{"formula": "cubic CoV", "sg": "Pm-3m", "case": "[110] axis strained uniaxially by -0.5%", "xc": "OFR2", "volume [Å³/atom]": 12}
{"formula": "hexagonal SrAg2Ga3", "sg": "P6/mmm", "xc": "PBEsol", "volume [Å³/atom]": 20}
{"formula": "tetragonal Tl2NbO3F", "sg": "I4mm", "case": "[100] axis strained uniaxially by -1%", "xc": "r2SCAN", "volume [Å³/atom]": 17}
{"formula": "monoclinic K4NiO4", "sg": "C2/m", "xc": "PBEsol", "volume [Å³/atom]": 17}
{"formula": "spinel CuCr2S4", "case": "starting from the Fd-3m phase", "xc": "PET-OMat-S (machine-learned potential)", "volume [Å³/atom]": 17, "experiment": "volume 16.88 Å³/atom (diffraction)"}
{"formula": "T-YNbO4", "xc": "MACE-MPA-0+D3(BJ) (machine-learned potential)", "volume [Å³/atom]": 13, "experiment": "YNbO4 (C2/c): volume 12.22 Å³/atom (diffraction)"}
{"formula": "MnFePtNi", "sg": "P4mm", "xc": "r2SCAN", "remark": "not the ground state", "volume [Å³/atom]": 13}
{"formula": "rhombohedral SrAsH", "sg": "R3m", "case": "under biaxial strain of +1.5% in the (0001) plane", "xc": "r2SCAN-L", "volume [Å³/atom]": 23}
{"formula": "triclinic CuCoBr2I2", "sg": "P1", "xc": "MACE-MPA-0 (machine-learned potential)", "volume [Å³/atom]": 36}
{"formula": "orthorhombic C6H3I3", "sg": "P212121", "case": "pressure: 3 GPa", "xc": "PET-MAD-S 1.6+D3(BJ) (machine-learned potential)", "volume [Å³/atom]": 16, "experiment": "C6H3I3 (P212121) at ambient pressure: volume 18.62 Å³/atom (161 K, diffraction)"}
{"formula": "orthorhombic CeCuHf2N4", "sg": "Cmcm", "case": "under biaxial strain of +2.4% in the (001) plane", "xc": "MACE-MPA-0 (machine-learned potential)", "volume [Å³/atom]": 13}
{"formula": "CrAu2", "sg": "Pnma", "case": "at 6 GPa", "xc": "PET-OMat-S (machine-learned potential)", "volume [Å³/atom]": 16}
{"formula": "trigonal In2Al4P3Sb3", "sg": "P3m1", "case": "under biaxial strain of -1% in the (0001) plane", "xc": "r2SCAN", "volume [Å³/atom]": 26}
{"formula": "monoclinic C2H4N2O2", "sg": "P21/c", "xc": "rVV10", "volume [Å³/atom]": 9, "experiment": "volume 8.97 Å³/atom (100 K, diffraction)"}
{"formula": "MnCo2B4", "sg": "Immm", "case": "spins 90° spiral", "xc": "PBEsol", "volume [Å³/atom]": 7}
{"formula": "monoclinic C2F4", "sg": "P21/c", "case": "pressure: 2 GPa", "xc": "PET-MAD-S 1.6+D3(BJ) (machine-learned potential)", "volume [Å³/atom]": 11}
{"formula": "AgAuNiSn", "sg": "P3m1", "xc": "r2SCAN-L", "volume [Å³/atom]": 18}
{"formula": "Co3NiIn12", "sg": "Amm2", "case": "at 3 GPa", "xc": "PBEsol", "volume [Å³/atom]": 19}
{"formula": "La3InTe6", "sg": "R3m", "xc": "rev-vdW-DF2", "volume [Å³/atom]": 37}
{"formula": "tetragonal Fe3Al", "sg": "I4/mmm", "case": "in the ferromagnetic phase", "xc": "PBEsol", "volume [Å³/atom]": 11}
{"formula": "tetragonal Ta3Nb4Fe", "sg": "P4/mmm", "case": "↑↓↑↓ spin stacking of (110) planes", "xc": "PBEsol", "remark": "doubtful: differences from other cells or methods may come from unequal k-meshes, smearings or other settings", "volume [Å³/atom]": 17}
{"formula": "monoclinic C4Cl6Ge2O4Ru", "sg": "P21/c", "case": "pressure: 1 GPa", "xc": "PET-OMat-S+D3(BJ) (machine-learned potential)", "volume [Å³/atom]": 20, "experiment": "C4Cl6Ge2O4Ru (P21/c) at ambient pressure: volume 22.58 Å³/atom (diffraction)"}
{"formula": "hexagonal Lu3O8", "sg": "P-62m", "xc": "r2SCAN", "volume [Å³/atom]": 14}
{"formula": "rhombohedral Hf2IrGa3", "sg": "R-3m", "xc": "r2SCAN", "volume [Å³/atom]": 16}
{"formula": "MgZnCo4S8", "sg": "F-43m", "case": "-2% biaxial strain in the (111) plane", "xc": "r2SCAN", "volume [Å³/atom]": 16}
{"formula": "tetragonal MgZnSiAl2", "sg": "I4mm", "case": "[110] axis strained uniaxially by +3%", "xc": "LDA", "volume [Å³/atom]": 17}
{"formula": "tetragonal TiVMoGa4", "sg": "I-4m2", "xc": "PBEsol", "volume [Å³/atom]": 15}
{"formula": "orthorhombic Zr6MoCu", "sg": "Pmmm", "xc": "HSE06", "volume [Å³/atom]": 21}
{"formula": "C22H12N2O2S", "sg": "P-1", "case": "at 1 GPa", "xc": "HSE06+D3(BJ)", "remark": "doubtful: the cell isn't fully relaxed", "volume [Å³/atom]": 9, "experiment": "C22H12N2O2S (P-1) at ambient pressure: volume 10.21 Å³/atom (173 K, diffraction)"}
{"formula": "ilmenite CdSnO3", "case": "[1-100] axis strained uniaxially by +1.2%", "xc": "r2SCAN", "volume [Å³/atom]": 13}
{"formula": "orthorhombic NaAgO2", "sg": "Pmmm", "xc": "r2SCAN", "volume [Å³/atom]": 13}
{"formula": "Sn2PtS6", "sg": "P-3m1", "xc": "rev-vdW-DF2", "volume [Å³/atom]": 21}